DFT results

## ZnZrF6 (P-31c)
SG4 results
E_form: -3.10 eV per atom

## YV2Al4 (I4/mmm)
MACE-MPA-0 (machine-learned potential) results
E_form: -0.36 eV per atom

## GaN₄ (C2/m)
DFT-HSE06 results
E_form: 0.77 eV per atom

## CeLi₂Zn₃ (P6/mmm)
DFT-r2SCAN results
E_form: -0.14 eV per atom

## HfAu4Hg (C2/m)
GAM results
E_form: -0.04 eV per atom

## CdTeSe₂ (C2/m)
DFT (LDA) results
E_form: -0.19 eV per atom

## CoAu₃C₆N₆ (P-31m)
revTPSS results
remark: doubtful: it includes the strain energy of another functional's geometry
E_form: 0.44 eV per atom

## ScAlGe (Cmcm)
DFT-r2SCAN results
E_form: -0.65 eV per atom

## MgLa2ZrO6 (R-3)
DFT-PBEsol results
E_form: -3.41 eV per atom

## Hf4Ru5Li (P4/mmm)
vdW-DF3-opt1 results
E_form: -0.56 eV per atom

## CdCuZn2O4 (P2/m)
DFT-r2SCAN results
E_form: -1.16 eV per atom

## WMo2S2Se4 (Cm)
MS-B86bl results
remark: doubtful: it includes the strain energy of another functional's geometry
E_form: -0.61 eV per atom

## HgSnAs (C2)
WC results
remark: doubtful: it includes the strain energy of another functional's geometry
E_form: 0.08 eV per atom

## TiBi (P6₃/mmc), NiAs-type before relaxation
LAK results
remark: doubtful: it includes the strain energy of another functional's geometry
E_form: 0.03 eV per atom

## Zr₃C₄ (Immm)
DFT-PBEsol results
E_form: -0.15 eV per atom

## Cu₃AsSe₄ (P-43m)
DFT-PBEsol results
E_form: -0.12 eV per atom
lab value: Cu3AsSe4 (I-42m): formation enthalpy = -146.3 kJ/mol (powder, 298 K, EMF)

## Ti₄ZnCd (Pmmn)
MACE-MPA-0 (machine-learned potential) results
E_form: -0.10 eV per atom

## Hf₄Ta₄Ti₇Mn (P-43m)
SevenNet-l3i5 (machine-learned potential) results
E_form: 0.03 eV per atom

## Co₂PtFe₈ (C2/m)
DFT-PBEsol results
E_form: -0.02 eV per atom

## Mn₃Ir₄ (I4/mmm)
DFT-r2SCAN results
remark: doubtful: it includes the strain energy of another functional's geometry
E_form: 0.00 eV per atom

## palmierite-type Ba3Nb2O8 (R-3m)
optB88-vdW results
remark: doubtful: it includes the strain energy of another functional's geometry
E_form: -3.30 eV per atom

## ZrTiMo₂S₈ (P-6m2)
HSE06+D3(BJ) results
remark: doubtful: it includes the strain energy of another functional's geometry
E_form: -1.20 eV per atom

## GeSi₁₀C₅ (P3m1)
DFT-r2SCAN results
E_form: 0.61 eV per atom

## WTiSiC3 (P3m1)
PET-OMat-S (machine-learned potential) results
E_form: 0.12 eV per atom

## InGa6Sb4As3 (R3m)
optB86b-vdW results
remark: doubtful: it includes the strain energy of another functional's geometry
E_form: -0.14 eV per atom

## TaSn₃S₈ (P-3m1)
MS2 results
remark: doubtful: it includes the strain energy of another functional's geometry
E_form: -0.60 eV per atom

## In₂Al₄As₅Sb (P3m1)
WC results
remark: doubtful: it includes the strain energy of another functional's geometry
E_form: -0.28 eV per atom

## Cu₅Ge (R32)
r2SCAN-L results
remark: doubtful: it includes the strain energy of another functional's geometry
E_form: 0.03 eV per atom

## SiSe2 (P21/c)
HSE06+D3(BJ) results
remark: doubtful: it includes the strain energy of another functional's geometry
E_form: -0.49 eV per atom
lab value: SiSe2 (Ibam): formation enthalpy = -180 kJ/mol (298 K, thermochemical tables)

## Rh₆ZnPt (Cmmm)
DFT-PBEsol results
E_form: -0.10 eV per atom

## Ba₂SrCaP₂O (Cmcm)
SevenNet-0 (machine-learned potential) results
E_form: -1.64 eV per atom

## LaFCl₂ (P6₃/mmc)
PBEsol+D3(BJ) results
remark: doubtful: it relaxed to a cell whose proportions differ from the given one's by over 8%
E_form: -3.35 eV per atom